First-principles data

ScAlB2 [R3m]; r2SCAN; volume per atom: 12 Å³/atom
RbNaPb2Se3 [P-1, triclinic]; r2SCAN+rVV10; volume per atom: 32 Å³/atom
EuTa4C3N2 [R-3m, rhombohedral]; r2SCAN; volume per atom: 12 Å³/atom
ZrCoGa [P-62m]; PBE; volume per atom: 16 Å³/atom
SrThTa2O8 [P2, monoclinic]; r2SCAN; volume per atom: 14 Å³/atom
epsilon-indium sulfide; PBE; volume per atom: 23 Å³/atom; vs lab value: volume 21.83 Å³/atom (diffraction)
V2OsBeP2 [P-4m2, tetragonal]; r2SCAN+rVV10; volume per atom: 12 Å³/atom
KLaGeSe4 [P21]; PBE; volume per atom: 32 Å³/atom
EuSbO4 [P2/c, monoclinic]; r2SCAN; volume per atom: 13 Å³/atom
Cr2FeC [Pnma, orthorhombic]; PBE; volume per atom: 10 Å³/atom
BaCaY2O5 [Cmcm, orthorhombic]; PBE; volume per atom: 16 Å³/atom
Lu12Ni2Sn3 [I4/mmm]; r2SCAN; volume per atom: 25 Å³/atom
Mn2RuP2 [P42/nmc, tetragonal]; PBE; volume per atom: 13 Å³/atom
La3GeC [P4/mmm, tetragonal]; r2SCAN; volume per atom: 26 Å³/atom
Na3HTe [Pm-3m, cubic]; r2SCAN; volume per atom: 21 Å³/atom
Zr2Fe3Ga [P63/mmc]; r2SCAN; volume per atom: 15 Å³/atom
perovskite RbMnF3 [Pm-3m]; PBE; volume per atom: 16 Å³/atom
KLaZr2S6 [C2/m, monoclinic]; r2SCAN; volume per atom: 30 Å³/atom
Eu2O2Br [P-3m1]; r2SCAN; volume per atom: 20 Å³/atom
Ba5PdSn4 [P-1]; r2SCAN; volume per atom: 39 Å³/atom
ScHCl [R-3m, rhombohedral]; vdW-DF3-opt2; volume per atom: 15 Å³/atom
N2S6O3 [P1, triclinic]; PBE+D3; volume per atom: 20 Å³/atom
Tl2AgBSe4 [P-1, triclinic]; r2SCAN+rVV10; volume per atom: 25 Å³/atom
LaOsRh2Si2 [Cmmm, orthorhombic]; r2SCAN; volume per atom: 17 Å³/atom
TiTa [Pm-3m, cubic]; PBE; volume per atom: 18 Å³/atom
Rb2LiInF6 [C2/c, monoclinic], no spin; r2SCAN; volume per atom: 19 Å³/atom
BaCa3Si2O8 [P21/m, monoclinic]; r2SCAN; volume per atom: 15 Å³/atom
LaIrC2 [Amm2, orthorhombic]; r2SCAN; volume per atom: 15 Å³/atom
LiUF6 [R-3, rhombohedral]; r2SCAN+rVV10; volume per atom: 13 Å³/atom
K2NaSb [P63/mmc, hexagonal]; HSEsol; volume per atom: 37 Å³/atom
YbZrF6 [Fm-3m, cubic]; r2SCAN; volume per atom: 20 Å³/atom
LaBi2O4Cl [P4/mmm, tetragonal]; r2SCAN+rVV10; volume per atom: 18 Å³/atom